As measured, unstrained HgTe (F-43m) has a volume of 33.50 Å³/atom (diffraction). When zinc-blende HgTe (-2.4% biaxial strain in the (001) plane) is calculated with LAK, the atomic volume is 37.3 Å³ per atom.
When MgCuZn (I4mm) is calculated with rSCAN (remark: doubtful: it includes the strain energy of another functional's geometry), the enthalpy of formation is -0.10 eV/atom.
When Cd3Hg2S5 (R3m) (-3% uniaxial strain along [0001]) is calculated with Stillinger-Weber (force field), the energy difference ΔE with respect to the unstrained lattice is 6.929 meV/atom and the σ (uniaxial, tension positive) is -2.931 GPa.
We ran HSE06 hybrid DFT on Ru4NiPdAl4 (Amm2) and found that its atomic volume is 13.2 Å³ per atom.
We ran HSE06 hybrid DFT on NiPtF6 (R-3) (+1.5% biaxial strain in the (10-10) plane) and found that its calculated band gap is 4.38 eV.
Measurements on CuO (monoclinic tenorite, C2/c) find a highest zone-centre phonon of 633.5 cm⁻¹ (powder, in situ Raman). We ran DFT-LDA on CuO (F-43m) (remark: without LO-TO splitting) and found that its maximum zone-center phonon frequency (no LO-TO splitting) is 384 cm^-1.
We ran HSE03 on Si4GeC3 (P-43m) (-0.8% biaxial strain in the (001) plane) and found that its calculated band gap is 0.00 eV.
When W2Rh (Fd-3m) (on the lattice of Cr2Rh) is calculated with SevenNet-l3i5 (machine-learned potential) (remark: without LO-TO splitting), the maximum zone-center phonon frequency (no LO-TO splitting) is 471 cm^-1.